Calculated properties

Crystal  Space group  Theory  Volume [A^3/atom]  lab value
rhombohedral Y2Pd6B  No. 166  DFT (PBEsol)  16  -
AlCoNiAg  Pmmm  DFT (PBEsol)  13  -
monoclinic SnPtS2Se2  No. 8  HSE06+D3  23  -
hcp In  No. 194  r2SCAN meta-GGA  26  In (I4/mmm): volume 25.49 Å³/atom (diffraction)
MgAu8Al2  C2/m  EAM (force field)  17  -
Cu4Co2SiGeO10  Cm  r2SCAN meta-GGA  11  -
trigonal ordered NdAlSi0.5Ge1.5  No. 156  MACE-MPA-0 (machine-learned potential)  22  -
monoclinic BaSrCaPbSe4  No. 10  MACE-MPA-0 (machine-learned potential)  31  -
rhombohedral Pb3Sc4O9  No. 166  MACE-MPA-0+D3(BJ) (machine-learned potential)  14  -
L12 Fe3Pt  -  MEAM (force field)  13  volume 12.97 Å³/atom (diffraction)
orthorhombic Sr4BiSbO  No. 63  DFT (PBEsol)  30  -
orthorhombic ordered Mg0.25Cd0.75S0.75Se0.25  No. 47  MACE-MPA-0 (machine-learned potential)  21  -
InAu3  Fm-3m  WC  18  InAu3 (Pmmn): volume 17.98 Å³/atom (diffraction)
rhombohedral V3CrSe8  No. 166  rVV10  21  -
cubic Sr2TiSnO6  No. 225  AM05  13  -
cubic ZrAuGa  No. 216  PET-OMat-S (machine-learned potential)  21  -
hexagonal MgYAl  No. 194  PET-OMAD-S (machine-learned potential)  22  -
trigonal MgYNi2Ga2  No. 164  SevenNet-l3i5 (machine-learned potential)  17  -
tetragonal V2Co  No. 140  r2SCAN meta-GGA  12  -
monoclinic CaPbSn2Te3S  No. 12  MACE-MPA-0 (machine-learned potential)  32  -
orthorhombic La5Ga2  No. 72  r2SCAN meta-GGA  30  -
rhombohedral Na2HfI6  No. 148  HSE06+D3  39  -
monoclinic ordered LaRuIrAs0.5P1.5  No. 5  DFT (PBEsol)  18  -
monoclinic SrCu2In5  No. 12  r2SCAN+SOC  23  -
TaTiW2Mo2  I4/mmm  HSE06 hybrid DFT  16  -
hexagonal ordered Ba0.5Sr0.5O  No. 187  MACE-MPA-0 (machine-learned potential)  20  -
SrAu2ZnAl  F222  r2SCAN meta-GGA  21  -
orthorhombic Cs2CaCl2IBr  No. 63  HSE06 hybrid DFT  40  -
rock-salt NaCl  Fm-3m  DFT-LDA  21  volume 21.99 Å³/atom (293 K, diffraction)
Pt2AuCu  R-3m  r2SCAN+D3(BJ)  15  -
hexagonal Bi2Si3S9  No. 176  PET-MAD-S 1.6 (machine-learned potential)  27  -
tetragonal Pt5Ag4  No. 139  MACE-MPA-0 (machine-learned potential)  16  -